[mBEEF] Be2CdZn2S5 in R3m, at 4 GPa (remark: doubtful: the cell isn't fully relaxed): atomic volume = 18 A^3/atom
[HSE12] Pt2CoAl in P4/mmm: speed of sound (shear waves, polycrystal) = 2.572 km/s, θ_D^el = 355.1 K
[r2SCAN+SOC] Ga3AlSbP2N in Pmm2: E_form = -0.4 eV/atom
[r²SCAN] NaTlSe3 in Cm (remark: doubtful: it relaxed to a cell whose proportions differ from the given one's by over 8%): atomic volume = 29 A^3/atom
[r²SCAN] Nb5Cr in Cmmm: density of states N(E) averaged over approximately E_F ± 0.4 eV = 1.204 states/eV per atom, highest phonon frequency at q = 0 for the cell used in the calculation = 244.9 cm⁻¹
[r²SCAN] ordered CdS0.75Te0.25 in Cm, -1% uniaxial strain along [100]: strain energy = 0.370 meV per atom, uniaxial tensile stress (negative in compression) = -0.427 GPa
[PET-OMat-S (machine-learned potential)] V2W in I4/mmm: C44 = 26.77 GPa, Poisson's ratio (Hill) = 0.406, polycrystalline longitudinal elastic wave velocity v_l = 4.859 km/s, speed of sound (shear waves, polycrystal) = 1.929 km/s, θ_D^el = 268.1 K
[PBEsol] Fe5CoTe6 in R-3 (remark: doubtful): E_form = 0.0 eV/atom
[HSE06] CdGaAsS in R3m: CBM effective mass = 0.08 m_e
[PBEsol] ordered InAs0.75Sb0.25 in P3m1: E_form = -0.1 eV/atom
[HISS+SOC] magnesium niobate (MgNb2O6) in C2/m, on the lattice of MgV2O6: theoretical band gap E_g = 6.3 eV; vs measured: unstrained MgNb2O6 (Pbcn): optical gap 4.2 eV (single crystal, 15 K, optical absorption edge)
[MACE-MPA-0 (machine-learned potential)] RuNiCu in P3m1: modulus of rigidity (Hill average) = 90.85 GPa, Young's modulus E in the Hill approximation = 236.3 GPa, C11 = 336.4 GPa, C12 = 142.8 GPa, C13 = 115.5 GPa, C33 = 358.9 GPa